D022 TiAl3 (space group I4/mmm, tetragonal) (uniaxial [001] strain of +1.6%) was studied in DFT-r2SCAN (remark: without LO-TO splitting), where its top zone-centre optical mode equals 363 cm^-1.

Within PET-OMat-S (machine-learned potential), intermetallic IrCuAl3 (space group P3m1, trigonal) (remark: without LO-TO splitting) is found to have a top zone-centre optical mode of 366 cm^-1.

the calcium palladium arsenide CaPd2As2 (space group I4/mmm, tetragonal) was studied in DFT-PBEsol (remark: without LO-TO splitting), where its top zone-centre optical mode equals 251 cm^-1.

Within MACE-MPA-0 (machine-learned potential), intermetallic TaTiRu2 (space group P4/mmm, tetragonal) (remark: without LO-TO splitting) is found to have a top zone-centre optical mode of 269 cm^-1.

Within DFT-PBEsol, SnZnSe2 (space group P-4m2) (remark: without LO-TO splitting) is found to have a top zone-centre optical mode of 181 cm^-1.

In the lab, NaI (Fm-3m) shows a highest zone-centre phonon of 115 cm⁻¹ (film, far-infrared transmission). NaCl-type NaI was studied in DFT-PBEsol (remark: without LO-TO splitting), where its top zone-centre optical mode equals 119 cm^-1.

Within DFT-PBEsol, L21 ScCu2Ga (remark: without LO-TO splitting) is found to have a top zone-centre optical mode of 263 cm^-1.

Within DFT-r2SCAN, the cadmium zinc germanide Cd2ZnGe (space group F-43m, cubic) (remark: without LO-TO splitting) is found to have a top zone-centre optical mode of 105 cm^-1.